Formula & Symmetry & System & Functional & Volume [Å^3/atom] & measured \\
\hline
Ge1 Sn2 Te3 & P$\bar{3}$m1 & +2% biaxial strain in the (0001) plane & MACE-MPA-0 (machine-learned potential) & 31.2 & - \\
ordered Zn$_{0.5}$Hg$_{0.5}$S$_{0.5}$Se$_{0.5}$ & R3m & - & Stillinger-Weber (force field) & 24.0 & - \\
hcp Pd & P63/mmc & - & r²SCAN & 15.0 & Pd (Fm-3m): volume = 14.71 Å³/atom (diffraction) \\
ordered Si$_{0.5}$Sn$_{0.5}$ & Pmm2 & - & GGA-PBEsol & 26.8 & - \\
C3 Sn1 & P$\bar{4}$m2 & -1.6% uniaxial strain along [001] & PET-OMAD-S+D3(BJ) (machine-learned potential) & 9.9 & - \\
Sn2Si3 & Imm2 & - & GFN1-xTB (tight binding) & 25.7 & - \\
Nb1 W1 & Pm$\bar{3}$m & - & GGA-PBE & 17.0 & - \\
Mo$_2$GaC MAX phase & - & +1.2% biaxial strain in the (0001) plane & PET-OMAD-S (machine-learned potential) & 13.2 & - \\
beta-Ge3N4 & P63/m & -1% biaxial strain in the (0001) plane & GGA-PBE & 12.7 & - \\
PtNi3GeSi3 & Pm & -1.5% uniaxial strain along [100] & SevenNet-l3i5 (machine-learned potential) & 13.3 & - \\
Be1 Cd1 P4 Si2 & I$\bar{4}$ & at 16 GPa & GGA-PBEsol & 16.3 & - \\
H6 Sn2 Zn1 & I4/mmm & - & GGA-PBEsol & 10.6 & - \\
Ni1 Sb4 Sn1 Zr10 & I422 & - & GGA-PBE & 21.6 & - \\
HfVSiGe & Pmm2 & - & GGA-PBEsol & 15.8 & - \\
Al1 B1 Ga4 Sb6 & Cm & - & MACE-MPA-0 (machine-learned potential) & 27.7 & - \\
O2 Zr1 & Pca2$_1$ & +1% biaxial strain in the (100) plane & GGA-PBEsol & 11.4 & unstrained O2 Zr1 (Pca21): volume = 11.28 Å³/atom (diffraction) \\
Al6 Au1 Cu1 Hf4 & C2/m & - & GGA-PBEsol & 16.6 & - \\
Cl3 Ge2 Mg2 N3 & R3 & +2.4% biaxial strain in the (10-10) plane & SevenNet-0 (machine-learned potential) & 16.1 & - \\
Cl1 S1 Zn1 & P2$_1$/m & - & r2SCAN+D4 & 18.8 & - \\
Te3MoO12 & Im-3m & - & LDA & 13.3 & - \\
Cs1 I3 Mg1 & P6$_3$/mmc & - & GGA-PBE & 43.7 & - \\
Rb1 S2 Y1 & R$\bar{3}$m & +2% biaxial strain in the (11-20) plane & GGA-PBEsol & 27.2 & unstrained Rb1 S2 Y1 (R-3m): volume = 26.95 Å³/atom (302 K, diffraction) \\
C1 Mo1 N3 Ta1 Ti2 & P3m1 & - & GGA-PBE & 10.4 & - \\
AlBP2 & P-6m2 & - & r2SCAN+rVV10 & 21.4 & - \\